DFT results

| compound | symmetry | system | theory | remark | result | observed |
|---|---|---|---|---|---|---|
| HfSnS$_2$Se$_2$ | C2/m, no. 12 | In substituting for Sn (next to 4 S and 2 Se), 1 in 4 | r2SCAN+D3(BJ) | - | a-axis length 25.32 Å; cell parameter along the b axis 3.704 Å; unit-cell parameter c 6.419 Å; ⟨d$_{NN}$⟩ (dopant site, 6-fold coordination) 2.656 Å; ΔV$_{atom}$/V$_{atom}$ 0.287 % | - |
| CaGe$_2$O$_5$ | P$\bar{1}$, no. 2 | - | HSE06 hybrid DFT | - | a-axis length 5.450 Å; cell parameter along the b axis 5.520 Å; unit-cell parameter c 6.905 Å | c = 6.862 Å (powder X-ray diffraction, on the paper's own axes) |
| Nb$_3$Ir$_4$Zn | P4/mmm, no. 123 | In substituting for Zn, 1 in 4 | r2SCAN meta-GGA | - | a-axis length 2.887 Å; unit-cell parameter c 14.90 Å; ⟨d$_{NN}$⟩ (dopant site, 12-fold coordination) 2.784 Å; ΔV$_{atom}$/V$_{atom}$ 1.455 % | - |
| PtCu4 | I4/m | - | r2SCAN meta-GGA | - | a-axis length 5.771 Å; unit-cell parameter c 3.701 Å; calculated density 12.10 g/cm3; nearest-neighbor distance averaged over all atoms 2.538 Å; smallest interatomic separation 2.525 Å | - |
| VInF$_3$ | C2/m, no. 12 | - | r2SCAN meta-GGA | - | a-axis length 9.773 Å; cell parameter along the b axis 4.058 Å; unit-cell parameter c 9.480 Å; calculated density 4.086 g/cm3; nearest-neighbor distance averaged over all atoms 2.008 Å; interaxial angle β in the conventional cell 105.6 degrees | - |
| La2RuNi3Si4 | P-4m2 | Cu substituting for Ru, 1 in 4 | r2SCAN meta-GGA | - | a-axis length 4.082 Å; unit-cell parameter c 9.821 Å; ⟨d$_{NN}$⟩ (dopant site, 4-fold coordination) 2.398 Å; ΔV$_{atom}$/V$_{atom}$ -0.076 % | - |
| Ba$_2$Si | P31m, no. 157 | - | r2SCAN meta-GGA | - | a-axis length 8.741 Å; unit-cell parameter c 5.196 Å | - |
| Cr$_3$Se$_4$ | P$\bar{1}$, no. 2 | - | r2SCAN meta-GGA | - | a-axis length 3.664 Å; cell parameter along the b axis 6.342 Å; unit-cell parameter c 6.933 Å | - |
| MgBi2O6 | P42/mnm | P substituting for Bi, 1 in 8 | r2SCAN meta-GGA | - | a-axis length 4.841 Å; unit-cell parameter c 9.487 Å; ⟨d$_{NN}$⟩ (dopant site, 6-fold coordination) 1.830 Å; ΔV$_{atom}$/V$_{atom}$ -2.893 % | - |
| AgFeI$_4$ | I$\bar{4}$, no. 82 | Se substituting for I, 25% Se | DFT (PBEsol) | not the ground state | a-axis length 5.874 Å; unit-cell parameter c 10.91 Å; ⟨d$_{NN}$⟩ (dopant site, 2-fold coordination) 2.358 Å; ΔV$_{atom}$/V$_{atom}$ -14.71 % | - |
| CaCr$_2$HfO$_6$ | R3, no. 146 | Mn substituting for Cr (site 1 of 2), 1 in 8 | r2SCAN meta-GGA | - | a-axis length 5.278 Å; unit-cell parameter c 13.71 Å; ⟨d$_{NN}$⟩ (dopant site, 6-fold coordination) 2.018 Å; ΔV$_{atom}$/V$_{atom}$ 0.344 % | - |
| InBiS2 | - | (100) film, about 12 Å thick (on the ordered crystal's own axes) | DFT (PBEsol) | - | a-axis length 3.729 Å; cell parameter along the b axis 8.675 Å; nearest-neighbor distance averaged over all atoms 2.589 Å; vertical distance between the top and bottom atoms 10.88 Å | - |
| TaMoS$_3$Se | P3m1, no. 156 | - | r2SCAN+D3(BJ) | - | a-axis length 3.279 Å; unit-cell parameter c 24.89 Å | - |
| NbSn$_3$S$_8$ | P2/m, no. 10 | - | r2SCAN+D3(BJ) | - | a-axis length 5.880 Å; cell parameter along the b axis 3.579 Å; unit-cell parameter c 12.84 Å; calculated density 4.338 g/cm3; nearest-neighbor distance averaged over all atoms 2.519 Å; interaxial angle β in the conventional cell 90.51 degrees | - |
| beta-cristobalite SiO$_2$ | I$\bar{4}$2d, no. 122 | Na substituting for Si, 1 in 16 | DFT (PBEsol) | - | a-axis length 5.068 Å; unit-cell parameter c 7.455 Å; ⟨d$_{NN}$⟩ (dopant site, 4-fold coordination) 2.186 Å; ΔV$_{atom}$/V$_{atom}$ 5.066 % | - |
| SrBi2O6 | P-31m | Mg substituting for Bi, 1 in 6 | HSE06 hybrid DFT | - | a-axis length 5.494 Å; unit-cell parameter c 5.362 Å; ⟨d$_{NN}$⟩ (dopant site, 6-fold coordination) 2.016 Å; ΔV$_{atom}$/V$_{atom}$ -2.241 % | - |
| Ca2MgPt7P3 | I-4m2 | - | r2SCAN meta-GGA | - | a-axis length 4.030 Å; unit-cell parameter c 26.90 Å | - |
| Ba$_5$Sr$_2$Au$_2$ | P$\bar{3}$m1, no. 164 | - | r2SCAN meta-GGA | - | a-axis length 4.585 Å; unit-cell parameter c 26.21 Å | - |
| CaYPt$_4$In$_2$ | P$\bar{6}$m2, no. 187 | - | r2SCAN meta-GGA | - | a-axis length 4.553 Å; unit-cell parameter c 9.038 Å | - |
| tetradymite-type Sb$_2$SeTe$_2$ | R$\bar{3}$m, no. 166 | Ge substituting for Sb, 1 in 14 | r2SCAN+D3(BJ) | - | a-axis length 4.169 Å; unit-cell parameter c 30.60 Å; ⟨d$_{NN}$⟩ (dopant site, 6-fold coordination) 2.971 Å; ΔV$_{atom}$/V$_{atom}$ -1.216 % | - |
| TiMo2Ge6 | C222 | - | r2SCAN meta-GGA | - | a-axis length 4.894 Å; cell parameter along the b axis 8.429 Å; unit-cell parameter c 6.662 Å | - |
| CoCuSn$_4$ | - | film with its surfaces parallel to the (11$\bar{2}$0) planes, about 9 Å thick ({110} on the underlying cubic axes) | DFT (PBEsol) | - | a-axis length 7.629 Å; cell parameter along the b axis 7.655 Å; nearest-neighbor distance averaged over all atoms 2.600 Å; vertical distance between the top and bottom atoms 6.763 Å | - |
| Ca$_2$BiAs | P4/mmm, no. 123 | Sn substituting for Bi, 1 in 8 | r2SCAN meta-GGA | - | a-axis length 3.571 Å; unit-cell parameter c 8.442 Å; ⟨d$_{NN}$⟩ (dopant site, 12-fold coordination) 3.506 Å; ΔV$_{atom}$/V$_{atom}$ -0.602 % | - |
| Ba$_2$LaTaO$_6$ | R$\bar{3}$, no. 148 | Na substituting for Ta, 1 in 4 | r2SCAN meta-GGA | - | a-axis length 6.204 Å; unit-cell parameter c 14.82 Å; ⟨d$_{NN}$⟩ (dopant site, 6-fold coordination) 2.278 Å; ΔV$_{atom}$/V$_{atom}$ 1.656 % | - |
| Sr$_6$PdZn | P$\bar{3}$1c, no. 163 | Ag substituting for Pd, 1 in 4 | r2SCAN meta-GGA | - | a-axis length 7.649 Å; unit-cell parameter c 14.57 Å; ⟨d$_{NN}$⟩ (dopant site, 6-fold coordination) 3.167 Å; ΔV$_{atom}$/V$_{atom}$ 1.042 % | - |
| Ti$_3$Pd$_5$ | P4/mmm, no. 123 | Mg substituting for Pd (next to 5 Pd and 5 Ti), 1 in 20 | r2SCAN meta-GGA | - | a-axis length 3.280 Å; unit-cell parameter c 11.49 Å; ⟨d$_{NN}$⟩ (dopant site, 10-fold coordination) 2.771 Å; ΔV$_{atom}$/V$_{atom}$ 0.632 % | - |
| Cd3ZnSe3Te | Pmm2 | - | r2SCAN meta-GGA | - | a-axis length 4.311 Å; cell parameter along the b axis 4.340 Å; unit-cell parameter c 12.29 Å | - |
| D022 TiAl$_3$ | I4/mmm, no. 139 | W substituting for Ti, 1 in 9 | r2SCAN meta-GGA | - | a-axis length 3.815 Å; unit-cell parameter c 8.531 Å; ⟨d$_{NN}$⟩ (dopant site, 12-fold coordination) 2.805 Å; ΔV$_{atom}$/V$_{atom}$ -0.836 % | - |
| Mg$_4$IrPtAl$_2$ | P$\bar{6}$m2, no. 187 | Ca substituting for Mg (next to 3 Al, 3 Ir, 4 Mg and 1 Pt), 1 in 16 | DFT (PBEsol) | - | a-axis length 4.353 Å; unit-cell parameter c 8.647 Å; ⟨d$_{NN}$⟩ (dopant site, 11-fold coordination) 3.019 Å; ΔV$_{atom}$/V$_{atom}$ 1.770 % | - |
| LiNbO3-type ZnTiO$_3$ | - | Cr substituting for Zn, 1 in 8 | r2SCAN meta-GGA | - | a-axis length 5.077 Å; unit-cell parameter c 13.76 Å; ⟨d$_{NN}$⟩ (dopant site, 6-fold coordination) 2.005 Å; ΔV$_{atom}$/V$_{atom}$ -0.198 % | - |
| Ca$_2$AgGa$_3$Ge$_4$ | C222, no. 21 | Li substituting for Ga (4-fold site), 1 in 9 | DFT (PBEsol) | doubtful: the k-mesh, or the interpolation on it, may be too coarse | a-axis length 6.325 Å; cell parameter along the b axis 6.183 Å; unit-cell parameter c 10.33 Å | - |
| TiNbCN | C2/m, no. 12 | - | r2SCAN meta-GGA | - | a-axis length 9.773 Å; cell parameter along the b axis 4.368 Å; unit-cell parameter c 8.752 Å | - |